{"formula": "tetragonal WMn2Ge", "sg": "P4/mmm", "xc": "MACE-MPA-0 (machine-learned potential)", "volume [Å³/atom]": 12.7}
{"formula": "monoclinic Cu2GeSe3", "sg": "Cc", "lab value": "volume = 21.48 Å³/atom (293 K, diffraction)", "xc": "r2SCAN meta-GGA", "volume [Å³/atom]": 21.6}